1. Nb₃GaN (No. 63): Boltzmann equation in r2SCAN (remark: without scattering by electrons; metallic, and in good metals electrons carry most of the heat; the lattice part leaves out scattering by electrons, so may be too high) κ_L,max/κ_L,min at 300 K (r2SCAN, BTE) 1.71, smallest principal value of the lattice thermal conductivity tensor at 300 K from the Boltzmann transport equation with r²SCAN 11.57 W/(m K), Tr(κ_L)/3 (r2SCAN, T = 300 K) 15.8 W/(m K)
2. Ni2N (P4/mmm): DFT (r2SCAN) shear modulus 85 GPa, E 229 GPa
3. Ba4In2Te2Se5 (P4/mbm): DFT (r2SCAN) average volume per atom 33.2 Å³ per atom
4. spinel nickel germanate, temperature: 300: Boltzmann equation in the hybrid HSE06 (remark: without scattering by spins) average κ_L at 300 K (HSE06, BTE) 34.67 W/(m K), phonon thermal conductivity κ_ph in the direction where it is lowest, from the Boltzmann equation with HSE06 at 300 K 34.67 W/(m K), κ_L,max/κ_L,min at 300 K (HSE06, BTE) 1.00
5. Li₂CdAl (No. 51): DFT (r2SCAN) crystallographic density D_x 3.74 g cm⁻³, formation energy with respect to competing phases -5 meV atom⁻¹, cohesive energy per atom 2.20 eV/atom, density of states at the Fermi level 0.22 per eV per atom
6. ZrTi₂Ni (No. 63), spin-orbit: if heavy: linear response in r2SCAN electron-phonon coupling constant λ 0.808
7. Zr₅O₂ (No. 15): DFT (r2SCAN) bulk elastic modulus 151 GPa
8. Pb2La4Cl3 (P-3m1): linear response in r2SCAN electron-phonon coupling constant λ 0.44
9. Ba₄Nb₃O₁₀ (No. 139): DFT (r2SCAN) phonon-limited resistivity at 300 K along the most conductive direction (r2SCAN, with any spin-orbit correction) 14.30 micro-ohm cm
10. Pr4GaGe3 (Pmm2): DFT (PBEsol) E_f -0.82 eV/atom
11. strontium metaniobate (SrNb₂O₆) (No. 14): r2SCANh ε_s 30.1; vs lab value: static permittivity 20.1 (ceramic, at microwave frequency)
12. HgAlSbTe (No. 160), temperature: 300: DFT (PBEsol) κ_lat,c (300 K, BTE, PBEsol) 1.63 W/(m K)
13. thorium germanate (ThGeO₄) (No. 141): DFT (r2SCAN) average volume per atom 14.4 Å³ per atom; vs lab value: volume 14.24 Å³/atom (diffraction)
14. CdSnGeAsP (No. 1): r2SCAN+rVV10 E_f -0.06 eV/atom
15. Mg₃NiO₄ (No. 166): DFT (r2SCAN) shear modulus 126 GPa, E 307 GPa
16. K₅Bi₂As₂ (No. 12): r2SCAN+rVV10 bulk elastic modulus 17 GPa
17. MgGaH5 (Pnma): MPB, on r2SCAN+rVV10 with the gap of HSE06 minimum pitch between two waveguides at 1310 nm 2871 nm
18. ordered Mg₀.₈Hg₀.₂S (No. 36): hybrid DFT (HSE06) E_f -1.31 eV/atom
19. Cs₂Se₃ (No. 36): a photodiode's simulation (drift-diffusion, with HSE06's gap and AMSET on r2SCAN's bands) PD bandwidth 0.49 GHz, efficiency-bandwidth product 0.48 GHz, saturation current density J_sat 24.8 A/cm², quantum efficiency under 670 nm illumination 98 %
20. Hf2V2C3 (C2/m): DFT (r2SCAN) shear modulus 152 GPa, E 370 GPa
21. mercury(II) chloride (HgCl₂) (No. 62): rev-vdW-DF2 average volume per atom 27.4 Å³ per atom; vs lab value: volume 27.37 Å³/atom (diffraction)
22. SrGa2Sb2 (P2/m), (110) surface: DFT (r2SCAN) specific surface energy 0.53 J/m2
23. Y₂IrO₆ (No. 14), (11-3) slab: DFT (r2SCAN) specific surface energy 1.01 J/m2
24. MgPdTe (No. 216): r2SCAN+rVV10 MFP below which phonons contribute 50% of κ_lat at 300 K (r²SCAN, BTE) 35.3 nm, fractional four-phonon contribution to the inverse lifetime of heat-carrying phonons at 300 K from Boltzmann transport theory at the r2SCAN level 14.3 %